DFT results

C40 tantalum disilicide (P6422, no. 181), (0001) plane strained biaxially by -1.5% by r²SCAN -> D(E) averaged from about 0.2 eV below to about 0.2 eV above E_F 0.354 states/eV per atom, elastic strain energy 9.424 meV/atom, direction-averaged in-plane stress σ_ip (positive for tension) -7.051 GPa
Ca3Hf2S7 (I4/mmm) by MACE-MPA-0 (machine-learned potential) (remark: without LO-TO splitting) -> top zone-centre optical mode 402 cm⁻¹
Ga4AlBAs6 (P3m1, no. 156), biaxially strained by +2% in the (11-20) plane, cell otherwise fixed by HSE -> calculated VBM–CBM gap 0.58 eV
V8CrMn (C2/m) by GGA-PBEsol -> D(E) averaged from about 0.2 eV below to about 0.2 eV above E_F 1.267 states/eV per atom, VRH shear modulus G 44.94 GPa, Young's modulus E in the Hill approximation 126.0 GPa, Poisson's ratio (Voigt–Reuss–Hill average) 0.402, v_L (polycrystal) 6.314 km/s, aggregate shear-wave velocity V_S 2.553 km/s
Lu2ZnSi (P4/mmm, no. 123) by GGA-PBEsol -> ρ_calc 9.434 g/cc, mean distance to the closest neighbouring atom 2.941 angstrom, length of lattice vector a 4.682 angstrom, unit-cell edge length c 3.560 angstrom, Lu-site bond length averaged over the 14 nearest neighbours 3.135 angstrom
ordered Cd0.5Zn0.5O (P3m1, no. 156) by revTPSS (remark: doubtful: it includes the strain energy of another functional's geometry) -> formation energy per atom -1.10 eV atom⁻¹
NpCl3 (neptunium(III) chloride) (P63/m, no. 176) by r2SCAN+SOC -> largest atomic spin magnetic moment 3.835 μ_B, maximum absolute local orbital moment 1.067 μ_B
ReSTe (F-43m, no. 216) by GGA-PBEsol -> average volume per atom 21.0 Å3/atom [measured: volume 21.19 Å³/atom (diffraction)]